Sb2Se3 [Pnma], sheet, 1 layer by PBE+D3(BJ) => ionization energy 5.2 eV; vs experiment: Sb2Se3 (orthorhombic, Pbnm setting, Pnma): ionisation energy 5.13 eV ((100) face, XPS valence band edge and secondary electron cut-off)
Ta2O5(0 1 0) [Cmmm], 13.1 Å film by GGA-PBEsol => ionization energy 5.7 eV
zinc-blende BP(1 1 0) [F-43m], 14.4 Å film by revPBE => ionization energy 5.4 eV
BN [P-6m2], sheet, 3 layers by LDA => ionization energy 6.0 eV
α-GeTe(11-20) [R3m], 16.9 Å film by r²SCAN => ionization energy 4.9 eV
SiC [P-6m2], sheet, 2 layers by LDA (remark: doubtful) => ionization energy 5.5 eV; vs experiment: SiC (phase not stated): ionisation energy 6.5 eV (approximate value)
HfNbNO3(1 0 0) [P2_1], 9.9 Å film by GGA-PBEsol => ionization energy 7.0 eV
CsLiCrO4 [F-43m], (110) surface, 5.8 Å film by PBE0 (remark: doubtful) => ionization energy 7.0 eV
zinc-blende GaP(1 1 0), 15.4 Å film by r²SCAN => ionization energy 5.6 eV; vs experiment: ionisation energy 5.95 eV ((110) face)
ordered GeS0.5Se0.5 [Pmc2_1], sheet, 2 layers by GGA-PBE (remark: doubtful) => ionization energy 4.6 eV; vs experiment: GeS0.5Se0.5 (alloy, Pnma): ionisation energy 5.6 eV (XPS)
wurtzite AlP(10-10), 16.7 Å film by LAK => ionization energy 6.1 eV
GeS(11-20) [R3m], 11.3 Å film by GGA-PBE => ionization energy 5.2 eV; vs experiment: GeS (orthorhombic (GeS-type, Pnma)): ionisation energy 5.7 eV (photoemission)
wurtzite MgO(10-10), 11.4 Å film by r²SCAN => ionization energy 5.7 eV; vs experiment: MgO (Fm-3m): ionisation energy 9.1 eV (UPS)
ordered AlP0.5Sb0.5(11-20) [P3m1], 14.3 Å film by r²SCAN => ionization energy 4.9 eV
GaSe [P-6m2], sheet, 2 layers by LDA => ionization energy 5.6 eV; vs experiment: GaSe (P-6m2): ionisation energy 5.4 eV (ultraviolet photoemission in ultrahigh vacuum)
GeSb2Te4, sheet by r²SCAN (remark: doubtful) => ionization energy 4.6 eV
ordered PtSTe0.25Se0.75, sheet by GGA-PBEsol (remark: doubtful) => ionization energy 6.2 eV
InGa5Te5Se [Cm], sheet, 2 layers by LDA (remark: doubtful) => ionization energy 5.3 eV
Mg3F2Br4 [I4/mmm], (100) surface, 15.4 Å film by GGA-PBEsol => ionization energy 7.4 eV
GaS, sheet by HSE06@PBE => ionization energy 6.8 eV
LiBC(11-20) [P6_3/mmc], 4.1 Å film by r²SCAN => ionization energy 3.9 eV
ordered GeTe0.75Se0.25, sheet by GGA-PBE => ionization energy 4.3 eV
zinc-blende GaAs [F-43m], (110) surface, 22.0 Å film by MS2 => ionization energy 5.1 eV; vs experiment: ionisation energy 5.47 eV ((110) face, 300 K, photoelectric threshold)
rock-salt BaO [Fm-3m], (110) surface, 9.8 Å film by HSE06@PBE => ionization energy 3.7 eV; vs experiment: BaO (Fm-3m): ionisation energy 5 eV (photoemission threshold)
ordered GaAs0.8Sb0.2(0 1 0) [Cm], 4.1 Å film by r²SCAN => ionization energy 5.4 eV
Cs2GeCl6 [Fm-3m], (111) surface, 5.9 Å film by GGA-PBEsol => ionization energy 6.6 eV
ordered Hf0.5Zr0.5S2, sheet by GGA-PBE => ionization energy 6.3 eV
zinc-blende GaSb(1 1 0) [F-43m], 6.6 Å film by GGA-PBE => ionization energy 4.6 eV; vs experiment: ionisation energy 4.79 eV (single crystal, (110) face, 1x1 surface)
CdAs, (010) film, about 8 Å thick by r²SCAN => ionization energy 4.7 eV
WS2, sheet by revPBE => ionization energy 5.5 eV
Zn3SSe2(1 0 0) [Cmc2_1], 5.9 Å film by revPBE => ionization energy 5.9 eV
chalcopyrite AgGaS2(1 1 0), 10.0 Å film by PBE0@PBE => ionization energy 7.2 eV